Formula; Symmetry; System; Functional; Remark; Result; expt.
InN3ScY; C2/m, monoclinic; at 12 GPa; WC; -; hole mass (harmonic mean over directions) 0.564 m_e; -
stishovite (SiO2); P42/mnm; -; PBEsol; doubtful: it includes the strain energy of another functional's geometry; energy of formation -2.82 eV per atom; formation enthalpy -3.0207 eV/atom (stishovite, 298 K)
Al2Ga3InP6; Cm, monoclinic; +2.4% biaxial strain in the (100) plane; HSE06@PBE; -; calculated smallest direct gap 1.789 eV; -
Hf2Ta; P-3m1, trigonal; -; PBEsol; -; energy of formation 0.17 eV per atom; -
Ag3Cu2NiSb2; Amm2, orthorhombic; -; PBEsol; -; energy of formation 0.08 eV per atom; -
CdMgO4Zn2; P3m1, trigonal; -; SevenNet-l3i5 (machine-learned potential); -; volume 13.5 Å³ per atom; -
O2PbSeZr; P4/mmm, tetragonal; -; PBE; -; volume 19.3 Å³ per atom; -
AsBiN2Sr6; Fm-3m, cubic; on the lattice of Sr6N2BiSb; HSE06@PBE; -; calculated band gap 1.20 eV; -
HfZr3O8; P-42m; -; HSE06@PBE; -; calculated smallest direct gap 6.272 eV; -
O8Ti3Zr; Cmmm, orthorhombic; -1.6% biaxial strain in the (010) plane; PBE; -; "lattice constant a 6.523 Å; lattice constant b 6.723 Å; lattice constant c 6.004 Å; density 4.577 g/cm³; mean distance to the nearest neighbour 1.957 Å; shortest distance from Zr to its first shell of neighbours 2.061 Å"; -
rhombohedral barium metatitanate; R3m, rhombohedral; +1.5% biaxial strain in the (0001) plane; PBE; -; "lattice constant a 5.835 Å; lattice constant c 7.074 Å; density 5.570 g/cm³; mean distance to the nearest neighbour 2.055 Å; shortest distance from O to its first shell of neighbours 1.868 Å; longest distance from O to its first shell of neighbours 1.868 Å"; "unstrained BaTiO3 (P4mm): density 5.9 g/cm³; unstrained BaTiO3 (R3m): a = 5.655, c = 6.955 Å (diffraction)"
MnSi2Sr; I4/mmm, tetragonal; at 2 GPa; SCAN; -; net moment 0.63 μB per atom; -
CaTiCl5; C2/c; -0.75% uniaxial strain along [001]; PBEsol; -; "largest spin moment on one atom 0.761 μB; energy relative to the unstrained cell 0.408 meV/atom; uniaxial stress, positive in tension -0.466 GPa"; -
FeMnPt6; P4/mmm, tetragonal; -; MACE-MPA-0 (machine-learned potential); -; "elastic constant C44 110.2 GPa; Poisson's ratio (Hill average) 0.330; longitudinal speed of sound in a polycrystal 4.518 km/s; transverse speed of sound in a polycrystal 2.276 km/s; elastic Debye temperature 307.3 K"; -
S4SnTi; Imma, orthorhombic; -; MACE-MPA-0 (machine-learned potential); -; "shear modulus (Hill average) 23.88 GPa; Young's modulus (Hill average) 61.07 GPa"; -
shandite-type Ni3S2Sn2; R-3m, rhombohedral; -; PBEsol; -; density of states within about 0.2 eV of the Fermi level 0.507 states/eV per atom; -
As4Cu6K3Na3; Cm, monoclinic; -; PBEsol; -; energy of formation -0.25 eV per atom; -
Fe6Ge3LuSi3; P-6m2, hexagonal; -; MS2; -; net moment 0.62 μB per atom; -
sodium metabismuthate; R3c, rhombohedral; -; LDA; -; bulk modulus 103 GPa; -
SrCuO2; Cmcm; -1.5% biaxial strain in the (001) plane, other dimensions held; PBE; doubtful; mean in-plane stress, positive in tension -3.521 GPa; -
TaNb5C5; Cm; -; PET-OMat-S (machine-learned potential); without LO-TO splitting; top optical phonon 690 cm⁻¹; -
Ge6Si5Sn; Cm, monoclinic; -; PBEsol; doubtful: the gap is so narrow that the bands may be inverted; hole mass (harmonic mean over directions) 0.120 m_e; -
Co2FeSi6; P-3m1, trigonal; +1% uniaxial strain along [0001]; PBEsol; -; "density of states within about 0.2 eV of the Fermi level 0.521 states/eV per atom; energy relative to the unstrained cell 0.655 meV/atom; uniaxial stress, positive in tension 1.746 GPa"; -
Ba4AlFeNb2O12; Amm2; +3% uniaxial strain along [010]; CHGNet 0.3.0 (machine-learned potential); doubtful; volume 13.8 Å³ per atom; -
InAlSb2; P-4m2; +1.5% biaxial strain in the (001) plane; PBEsol; -; volume 32.2 Å³ per atom; -
potassium chlorostannate; Fm-3m, cubic; -1.2% uniaxial strain along [110]; PW91; -; volume 29.6 Å³ per atom; unstrained K2SnCl6 (Fm-3m): volume 27.45 Å³/atom (diffraction)
Mn4O3S3; R32, rhombohedral; -; r2SCAN; -; net moment 0.00 μB per atom; -
ClPW; -; freestanding sheet; HSE06; -; calculated smallest direct gap 1.611 eV; -
AlGa2N4Sc; P-42m, tetragonal; -; PBEsol; -; "density 4.689 g/cm³; mean distance to the nearest neighbour 1.942 Å; lattice constant a 4.579 Å; lattice constant c 4.516 Å; mean distance from the Sc site to its 4 nearest neighbours 2.055 Å"; -
Cu2MnPbS4; I-42m, tetragonal; -; MACE-MPA-0 (machine-learned potential); -; volume 20.9 Å³ per atom; -
α-calcium metal; -; -; PBEsol; -; "elastic constant C44 13.69 GPa; Poisson's ratio (Hill average) 0.305; longitudinal speed of sound in a polycrystal 4.192 km/s; transverse speed of sound in a polycrystal 2.219 km/s; elastic Debye temperature 214.8 K"; C44 16.3 GPa (inelastic neutron scattering), Poisson's ratio 0.31 (348 K), longitudinal speed of sound 4180 m/s (fcc (A1), 348 K), transverse speed of sound 2.21 km/s (fcc (A1), 348 K), Debye temperature 230 K (fcc, 298 K, calorimetric)
HfZrTiSiO8; P2; +1% biaxial strain in the (100) plane; PBEsol; doubtful; mean electron mass 1.05 electron masses; -